Computed values

| crystal | symmetry | case | theory | volume [Å³/atom] | expt. |
|---|---|---|---|---|---|
| CoAl2 | Fm-3m | - | GGA-PBEsol | 14.7 | - |
| kesterite CZGeS | - | +3% isotropic strain within the (110) plane | rev-vdW-DF2 | 19.8 | - |
| SrLaYAg intermetallic | P4mm | - | GGA-PBEsol | 31.4 | - |
| potassium lithium fluoride (KLi2F3) | Immm | +0.8% isotropic strain within the (010) plane | r2SCAN meta-GGA | 11.5 | - |
| T′-lanthanum copper oxide | I4/mmm | -2.25% isotropic strain within the (100) plane | HISS | 13.9 | unstrained La2CuO4 (Cmce): volume 13.63 Å³/atom (diffraction) |
| GaCdPSe | R3m | - | PET-OMAD-S (machine-learned potential) | 23.7 | - |
| TiPtNiZn intermetallic | I-4m2 | uniaxially strained by -0.75% along [100] | r2SCAN meta-GGA | 13.5 | - |
| Ti6SiAs | Pm-3 | - | PET-MAD-S 1.6 (machine-learned potential) | 15.5 | - |